WMoS2Se2 (space group P-6m2), -0.5% uniaxial strain along [1-100] / LDA / computed smallest direct gap 0.663 eV; vs experiment: WMoS2Se2 (alloy, P63/mmc): optical gap 1.74 eV (nanostructure, UV-Vis absorbance)
CuPbBi₂ (space group No. 123) / PET-OMat-S (machine-learned potential) (remark: without LO-TO splitting) / highest zone-center phonon 88 cm⁻¹
MgCd₂MnS₄ (space group No. 6), +5.4% shear strain between [100] and [001] / MACE-MPA-0 (machine-learned potential) / energy relative to the unstrained cell 2.989 meV/atom / shear stress 0.735 GPa
cubic GeTiO₃ / r2SCAN (remark: doubtful) / hole mass (harmonic mean over directions) 1.444 m_e